First-principles data

crystal	space group	case	method	remark	result	experimental value
MgSnS₂	-	atomically thin sheet, uniaxially strained by +2% along a shortest lattice vector	PBE+rVV10L	doubtful	conduction band minimum below the vacuum level 4.6 eV	-
Sn₄Ge₉Si₃	P3m1	-	MS2	-	electronic DOS in a window of about ±0.4 eV centered on the Fermi energy 0.099 states/eV per atom	-
SrHf₇	Pmm2	under biaxial strain of +0.75% in the (001) plane	GGA-PBE	-	cell volume per atom 24 Å3/atom	-
InBi	P4/nmm	uniaxial [001] strain of +2.4%	PET-OMat-S (machine-learned potential)	-	cell volume per atom 32 Å3/atom	unstrained InBi (P4/nmm): volume = 29.88 Å³/atom (diffraction)
zinc-blende AlAs	F-43m	+1.5% biaxial strain in the (001) plane	PBE+D3(BJ)	-	cell volume per atom 23 Å3/atom	unstrained AlAs (F-43m): volume = 22.67 Å³/atom (diffraction)
Ga₂Al₂N₃Sb	Pm	-	GGA-PBEsol	-	electronic DOS in a window of about ±0.2 eV centered on the Fermi energy 0.239 states/eV per atom	-
Ni₂TlF₆	P4₂/mnm	-	PBE+U	-	formation energy from the elements -2.2 eV per atom	-
C54-TiSi₂	-	-2.4% (010) biaxial strain, out-of-plane dimension fixed	GGA-PBEsol	doubtful: it includes the strain energy of another functional's geometry	energy difference ΔE with respect to the unstrained lattice 7.236 meV/atom	-
MoS₂	-	atomically thin sheet, biaxial strain ε∥ = +3.6%	PET-OMat-S (machine-learned potential)	without LO-TO splitting	highest-frequency Γ mode without LO–TO splitting 442 cm-1	-
HfZr₃O₈	Pmm2	under biaxial strain of +1.6% in the (100) plane	GGA-PBEsol	-	electron effective mass 0.82 m_0	-
Li₃PS₄	I-42m	uniaxial [110] strain of -2%	HSE06@PBE	-	calculated Eg (direct) 4.000 eV	-
ZrPtSi₂	Pmn2₁	-	SCAN	-	calculated bandgap energy 0.0 eV	-